ordered MoSe1.5Te0.5 (Imm2) was studied in PET-MAD-S 1.6+D3(BJ) (machine-learned potential), where its bulk modulus equals 41 GPa.
Within DFT-r2SCAN, wurtzite Si0.5Ge0.5 (+2.4% biaxial strain in the (10-10) plane) is found to have an E_strained − E_unstrained of 14.52 meV atom⁻¹ and an average of the two in-plane principal stresses (tension taken as positive) of 4.510 GPa.
Within PET-MAD-S 1.6 (machine-learned potential), InTl3C3 (P-6m2) is found to have an average volume per atom of 20 Å³ per atom.
Within DFT (LDA), hexagonal perovskite CsMgCl3 (-1.5% biaxial strain in the (0001) plane) (remark: without LO-TO splitting) is found to have a top zone-centre optical mode of 423 1/cm.
SrTi2Si2 (P-3m1) was studied in PET-OMat-S (machine-learned potential), where its isotropic shear modulus μ (Hill approximation) equals 16.42 GPa, its E_Hill equals 44.93 GPa, its elastic stiffness constant C11 equals 76.70 GPa, its elastic stiffness constant C12 equals 60.05 GPa, its elastic stiffness constant C13 equals 39.13 GPa and its elastic stiffness constant C33 equals 83.38 GPa.
Within DFT-PBEsol, Fe2TiO5 (Cmcm) (+3% biaxial strain in the (100) plane) is found to have a largest single-site spin moment (m_max) of 3.843 μB, an E_strained − E_unstrained of 11.48 meV atom⁻¹ and an average of the two in-plane principal stresses (tension taken as positive) of 5.253 GPa.
InGaAl2AsSb3 (Pm) (+1% uniaxial strain along [010]) was studied in DFT-PBEsol, where its E_strained − E_unstrained equals 0.630 meV atom⁻¹ and its σ_uniaxial (tensile > 0) equals 0.726 GPa.
Within DFT-PBEsol, SrBiO2I (Cmcm) (+0.5% biaxial strain in the (010) plane) is found to have a minimum optical phonon frequency ω_min at the Γ point (imaginary modes negative) of 53.95 1/cm, a one-third of the trace of the high-frequency dielectric tensor of 5.065 and a n∞ (orientational average) of 2.251.
ReSSe (P63mc) (at 2 GPa) was studied in PBE+D3(BJ), where its relative change in volume ΔV/V0 equals -3.362 %.
Within LAK, ordered Hf0.25Zr0.75S2 (P-4m2) (remark: doubtful: it includes the strain energy of another functional's geometry) is found to have a formation energy from the elements of -1.6 eV per atom.
ordered In0.25Ga0.75Sb (P-4m2) was studied in DFT-PBEsol, where its elastic stiffness constant C44 equals 32.57 GPa, its VRH Poisson's ratio equals 0.274, its empirical Vickers hardness estimate equals 3.901 GPa, its polycrystalline longitudinal sound velocity equals 3.851 km s⁻¹, its transverse sound velocity vt of the polycrystalline aggregate equals 2.149 km s⁻¹ and its Debye temperature from elastic constants equals 229.0 K.
Within DFT-r2SCAN, K3NbO8 (I-42m) is found to have an average volume per atom of 15 Å³ per atom.
Within DFT-PBE, LiLaPbP2 (Pmmm) (-0.75% biaxial strain in the (001) plane) is found to have an electronic DOS in a window of about ±0.2 eV centered on the Fermi energy of 0.293 states/eV per atom and an average of the two in-plane principal stresses (tension taken as positive) of -1.102 GPa.
Experimentally, HgTe (F-43m) has a band gap of 0.0 eV (300 K). Within DFT (LDA), HgTe (P3221) is found to have a calculated lowest direct band-gap energy E_dir of 0.755 eV.
A 2D sheet of BiSbI6 was studied in HSE06@PBE, where its CBM depth below vacuum equals 3.6 eV.
As measured, Sn (Fd-3m) has a band gap of 0 eV (at an unstated temperature). Sn (Fm-3m) was studied in LDA+SOC, where its calculated electronic band gap equals 0.0 eV.
Within SCAN, TaHfN2 (P4/mmm) is found to have a mean magnitude of the group velocity on the Fermi surface of 10.55 10⁵ m/s.
Sn2P (I41/amd) (+0.75% biaxial strain in the (001) plane) was studied in DFT-PBEsol, where its calculated electronic band gap equals 0.0 eV.
BaSrZr2O6 (Pm) was studied in DFT-PBE (remark: doubtful), where its harmonic mean of the directional hole effective masses equals 1.328 m_0.
Within DFT-r2SCAN, BaSrZrNbO6 (F-43m) is found to have a calculated electronic band gap of 0.0 eV.
WVC2 (Pmm2) was studied in PET-MAD-S 1.6 (machine-learned potential), where its average volume per atom equals 10 Å³ per atom.
Within PET-MAD-S 1.6 (machine-learned potential), BaCdF4 (R-3m) is found to have a minimum optical phonon frequency ω_min at the Γ point (imaginary modes negative) of 50.55 1/cm.
Within DFT-r2SCAN, KLaSn2O6 (P4/mmm) (+1% biaxial strain in the (001) plane) is found to have an out-of-plane strain normal to (001) of -0.603 %.
Within DFT-r2SCAN, RuCoSi4 (R-3m) (at 3 GPa) is found to have a relative change in volume ΔV/V0 of -1.524 %.